Calculated properties

Q: What does DFT-PBEsol give for V substituting for Ti in TiNi4Cu3 (Fmmm) (1 in 4)?
A: The substitution energy is 0.86 eV.

Q: What does PBEsol+D3(BJ) give for a neutral Bi-site vacancy in Cd2AlBiO6 (R3, #146) (40-atom supercell)?
A: The calculated energy gap between occupied and unoccupied states is 0.000 eV.

Q: What does EV93 give for a neutral Mg-on-Au antisite defect in Mg2Au (Pnma, #62) (24-atom supercell)?
A: The density of electronic states g(E) within roughly 0.4 eV on either side of the Fermi level is 0.337 states/eV per atom.

Task: estimate the optB86b-vdW result for the V2Al3 (100) surface (P4/m, #83) (film thickness 9.0 Å) (remark: doubtful: it includes the strain energy of another functional's geometry).
Answer: surface energy γ 2.26 J m-2

Task: estimate the TM result for a neutral Se-on-Ag antisite defect in a sheet of AgSeO3 (20-atom supercell) (remark: doubtful).
Answer: WF 5.46 eV

Q: What does DFT-r2SCAN give for a Ge atom occupying a Si lattice site in hexagonal pentaniobium trisilicide (sublattice concentration 1/12) (remark: doubtful: the cells may differ in a second way, such as a distortion that only some of them made, so their differences needn't come from the stated change)?
A: The avg. dopant–NN distance (11 neighbors) is 2.826 Å.

Task: estimate the DFT-r2SCAN result for a Hf atom occupying a Ta lattice site (site 1 of 2) in Ta4SnC2As (P-6m2, #187) (sublattice concentration 1/16).
Answer: density of electronic states g(E) within roughly 0.4 eV on either side of the Fermi level 0.376 states/eV per atom

Task: estimate the DFT-PBEsol result for Zn substituting for Si in TiMnRuSi (F-43m) (1 in 8).
Answer: a 5.855 Å, avg. dopant–NN distance (8 neighbors) 2.566 Å and change in cell volume per atom 0.924 %

Q: What does LAK give for YSc3BiTe3 (Amm2, #38)?
A: The density of electronic states g(E) within roughly 0.4 eV on either side of the Fermi level is 0.661 states/eV per atom.

Q: What does SevenNet-0 (machine-learned potential) give for Mg3Ni2PdGa3 (P-6, #174) (remark: doubtful: it relaxed to a cell whose proportions differ from the given one's by over 8%)?
A: The mean atomic volume is 15.7 Å^3/atom.

Task: estimate the HISS result for Ti4AuC2As (P-6m2, #187).
Answer: density of electronic states g(E) within roughly 0.4 eV on either side of the Fermi level 0.464 states/eV per atom

Q: What does DFT-PBEsol give for the Ir3Se2Te4 (110) surface (C2/m, #12) (film thickness 3.9 Å)?
A: The surface energy γ is 0.94 J m-2.

Q: What does v2-sregTM give for the Fe4Co3 (0001) surface (R-3m, #166) (film thickness 11.3 Å)?
A: The density of electronic states g(E) within roughly 0.2 eV on either side of the Fermi level is 0.576 states/eV per atom, the spin polarization around the Fermi energy is -52.57 % and the maximum atom-resolved spin moment is 3.080 μB.

Q: What does MACE-MPA-0+D3(BJ) (machine-learned potential) give for CaZn3Ta4N4O8 (P-42m, #111)?
A: The formation energy from the elements is -1.76 eV atom⁻¹.

Q: What does DFT-r2SCAN give for a neutral Ni-site vacancy in Co5Ni2Al7 (P-1, #2) (28-atom supercell) (remark: doubtful: the result may have an error that comes from the set-up or the analysis)?
A: The mean outward displacement of first-shell atoms from the defect site is -0.019 Å.

Task: estimate the DFT-r2SCAN result for Zr7SnNb2C4N6 (P1, #1) (pair in the close arrangement).
Answer: density of electronic states g(E) within roughly 0.4 eV on either side of the Fermi level 0.253 states/eV per atom

Task: estimate the r2SCAN+D3(BJ) result for a Br atom occupying a Se lattice site in CdHg2S2Se (C2, #5) (sublattice concentration 1/4).
Answer: calculated widest band gap in the vicinity of the Fermi level 0.563 eV and calculated energy gap between occupied and unoccupied states 0.000 eV

Q: What does vdW-DF-cx give for YScCu2 (P4/mmm)?
A: The density of electronic states g(E) within roughly 0.2 eV on either side of the Fermi level is 0.649 states/eV per atom and the average v_F is 4.363 10⁵ m/s.

Q: What does DFT (LDA) give for a (110) film of La3CuO6 (about 10 Å thick (on the ordered crystal's own axes), with Se for the outermost O)?
A: The ionization energy is 5.67 eV.

Task: estimate the DFT-r2SCAN result for a Sc atom occupying a Nb lattice site in Nb3Te4 (P63/m, #176) (8.33% Sc doping).
Answer: density of electronic states g(E) within roughly 0.4 eV on either side of the Fermi level 0.369 states/eV per atom

Task: estimate the DFT-PBEsol result for a neutral Ga-site vacancy (10-fold site) in CaPdGa11 (P-1, #2) (26 atoms per supercell, pure elements as reference) (remark: doubtful).
Answer: ΔE_f 0.03 eV

Q: What does optB88-vdW give for an In atom occupying a Si lattice site in Zr2Si2TeSe (P4mm, #99) (sublattice concentration 1/8)?
A: The density of electronic states g(E) within roughly 0.4 eV on either side of the Fermi level is 0.256 states/eV per atom.

Q: What does evGW0@PBEsol give for cubic perovskite strontium titanate?
A: The calculated widest band gap in the vicinity of the Fermi level is 4.047 eV and the calculated energy gap between occupied and unoccupied states is 4.047 eV.
When it is measured, the band gap is 3.2 eV (powder, photoelectrochemical photocurrent spectrum).

Task: estimate the r2SCAN+D4 result for a 2D slab of BiSbTe3 (R3m, #160) (2-layer slab) (remark: doubtful).
Answer: CBM depth below vacuum 4.28 eV

Task: estimate the DFT-HSE06 result for a Mo atom occupying a Fe lattice site in MnFe (P-6m2, #187) (sublattice concentration 1/18).
Answer: substitution energy -1.08 eV

Q: What does MS-B86bl give for a neutral As-site vacancy in a sheet of Sb3AsS6 (40-atom supercell) (remark: doubtful)?
A: The net spin magnetic moment per cell is 0.500 μB and the maximum atom-resolved spin moment is 0.034 μB.

Q: What does PBEsol+D3(BJ) give for a Te atom occupying an As lattice site in Cs2GeAs2 (Ibam, #72) (sublattice concentration 1/12) (remark: doubtful: it includes the strain energy of another functional's geometry)?
A: The substitution energy is -0.08 eV.

Task: estimate the OFR2 result for SnGe2Si4C3 (Cm).
Answer: density of electronic states g(E) within roughly 0.4 eV on either side of the Fermi level 0.154 states/eV per atom

Task: estimate the DFT-r2SCAN result for the Ba2Pd6GaAl (11-20) surface (R-3, #148) (film thickness 13.3 Å).
Answer: density of electronic states g(E) within roughly 0.2 eV on either side of the Fermi level 0.394 states/eV per atom

Q: What does DFT-PBEsol give for a Nb atom occupying a Hf lattice site in HfGaF5 (C2/c, #15) (sublattice concentration 1/4) (remark: doubtful: differences from other cells or methods may come from unequal k-meshes, smearings or other settings)?
A: The maximum atom-resolved spin moment is 0.516 μB.

Task: estimate the DFT-HSE06 result for Mn2IrRh2PtAlGa (I212121, #24).
Answer: density of electronic states g(E) within roughly 0.4 eV on either side of the Fermi level 0.131 states/eV per atom, spin polarization around the Fermi energy 20.50 % and maximum atom-resolved spin moment 4.157 μB

Q: What does EAM (force field) give for Co3Ag2Al (C2/m, #12) (remark: without LO-TO splitting)?
A: The maximum zone-center phonon frequency (no LO-TO splitting) is 299 1/cm.